DFT results

AgGaTeS in Cc, #9; r2SCAN+rVV10; shear modulus 18 GPa; Young's modulus 49 GPa
La₃NiAu₃ in R3, #146, spin-restricted; r2SCAN+rVV10; density 10.43 g/cm³; cohesive energy 4.82 eV/atom; states at Fermi level 0.796 per eV per atom
Sr₂Au₉Zn₃ in C222, #21, (001) facet; r2SCAN+rVV10; surface energy 0.98 J/m2
HfTa₃C₂ in P3m1, #156; DFT-r2SCAN; volume 14.3 Å³/atom
Zn₂GeSiN₄ in P2₁, #4, (10-2) facet; DFT-r2SCAN; surface energy 2.05 J/m2
BaBi2O6 in P-31m, (0001) surface; DFT-r2SCAN (remark: perhaps lowered by a distortion); surface energy 1.48 J/m2
Pr3Co13B2 in P6/mmm, (11-20) surface; DFT-r2SCAN; work function 3.82 eV
RhHgTl₃ in C2/m, #12; r2SCAN+rVV10; energy of formation 0.04 eV/atom
ordered Mg₀.₇₅Hg₀.₂₅Te in P-43m, #215; r2SCAN with independent particles and G0W0's gap, at long wavelengths; long-wave birefringence by independent particles 0.000; long-wave refractive index by independent particles 2.39
AuSb2 in Pa-3; DFT-r2SCAN; density 9.55 g/cm³; energy above competing phases -45 meV/atom; cohesive energy 2.87 eV/atom; states at Fermi level 0.43 per eV per atom; vs experimental value: density 9.98 g/cm³ (aurostibite, pyrite type, synthetic material)
zinc blende BP in F-43m, #216; GW (G0W0 from r2SCAN); theoretical band gap 2.15 eV; vs experimental value: band gap 2.0 eV (zinc blende)
NaSrCu in Cmcm; r2SCAN, quasi-harmonic to first order; mean linear thermal expansion at 300 K by r2SCAN 29.7 10⁻⁶/K; mean Grüneisen parameter at 300 K by r2SCAN 0.89; thermal pressure coefficient at 300 K by r2SCAN 1.13 MPa/K
LaNi2Al3 in Cmcm; linear response in r2SCAN; electron-phonon coupling λ 0.22
BaSnGe₃O₉ in P-6c2, #188; r2SCANh; energy of formation -2.10 eV/atom
Mg₂In₂Se₅ in P-3m1, #164; r2SCAN+rVV10; density 4.86 g/cm³; energy above competing phases 11 meV/atom; cohesive energy 3.52 eV/atom
Tb₂MgNi₂ in P4/mbm, #127; r2SCAN+rVV10; energy of formation -0.34 eV/atom
Sb2Te2S in R-3m; r2SCAN+rVV10; volume 30.0 Å³/atom
hexagonal FeInO₃; r2SCAN+U; largest atomic moment 3.84 μB; magnetisation 0.00 T; lead of parallel spins over the best other order -190 meV per magnetic atom
Mn₃Co in Cmcm, #63, (010) facet; DFT-r2SCAN; work function 4.65 eV
Zr₄C₃O in Cmmm, #65; DFT-r2SCAN; energy of formation -1.53 eV/atom
Nb₅AlSn₂ in I4/mcm, #140, (101) facet; DFT-r2SCAN; work function 4.09 eV
Ni₃RhGa₄ in P4/mmm, #123; DFT-r2SCAN; spin polarisation of the current, negative for the minority spin 0.00 %; lowest plasma frequency of any direction 4.43 eV; highest plasma frequency of any direction 5.91 eV; resistivity times mean free path 10.9 10⁻¹⁶ Ω m²; resistivity times mean free path, along the best axis 9.5 10⁻¹⁶ Ω m²; resistivity times mean free path, along the worst axis 15.2 10⁻¹⁶ Ω m²
TiFeP in Pnma, #62; DFT-r2SCAN; volume 12.6 Å³/atom
FeSi-type RuSi in P2₁3, #198, temperature: 300, carriers: electrons, doping: 19; DFT-r2SCAN; mobility of electrons at 300 K by AMSET along the second-best axis 114 cm²/(V s); share of polar phonons in the pure crystal's scattering of electrons at 300 K 57 %; rate at which polar phonons scatter electrons in the pure crystal at 300 K 5.5 per ps; mobility with 10¹⁹ electrons per cm³ at 300 K by AMSET 76 cm²/(V s); conductivity with 10¹⁹ electrons per cm³ at 300 K by AMSET 196 S/cm; peak power factor with electrons at 300 K by AMSET along the best axis 459.4 μW/(cm K²)
Mg₂AuTaO₆ in P2₁/m, #11; G0W0 with the Bethe-Salpeter equation (from r2SCAN); energy of the lowest direct exciton by G0W0 and the Bethe-Salpeter equation 2.32 eV; theoretical binding energy of the exciton that the optical gap counts 0.67 eV
Pd₂AsSe in P2₁/c, #14; r2SCAN+rVV10; density 8.51 g/cm³; energy above competing phases 52 meV/atom; cohesive energy 4.00 eV/atom; states at Fermi level 0.47 per eV per atom
X2-Y2SiO5 in C2/c; r2SCAN+rVV10; bulk modulus 93 GPa; vs experimental value: bulk modulus 108 GPa (polycrystal, impulse excitation)
In₂GeTe in I-42d, #122, temperature: 300; Boltzmann equation in the hybrid HSE06; mean width of the phonons, as a share of their frequency, at 300 K by the Boltzmann equation in HSE06 0.98 %; share of the lattice thermal conductivity that is tunnelling between modes at 300 K by the Boltzmann equation in HSE06 1.70 %
Ti₃Tc in Immm, #71; r2SCAN, from the optical spectrum; plasma energy of the free electrons 3.98 eV
YScSe₃ in Cmcm, #63; DFT-r2SCAN; net moment 0.00 μB/atom
fcc Ru; DFT-r2SCAN; density 12.38 g/cm³; energy above competing phases 124 meV/atom; cohesive energy 6.17 eV/atom; states at Fermi level 1.05 per eV per atom; vs experimental value: Ru (P63/mmc): cohesive energy 640 kJ/mol (standard atomisation enthalpy); Ru (hcp, P63/mmc): density 12.41 g/cm³ (298 K)
KGdS₂ in R-3m, #166; DFT-r2SCAN (remark: without scattering by spins); lattice thermal conductivity along a at 300 K by the Boltzmann equation in r2SCAN 5.24 W/(m K); lattice thermal conductivity along b at 300 K by the Boltzmann equation in r2SCAN 5.24 W/(m K); lattice thermal conductivity along c at 300 K by the Boltzmann equation in r2SCAN 2.35 W/(m K); mean lattice thermal conductivity with one isotope of each element at 300 K by the Boltzmann equation in r2SCAN 4.34 W/(m K); lattice thermal conductivity in its best direction at 300 K by the Boltzmann equation in r2SCAN 5.24 W/(m K)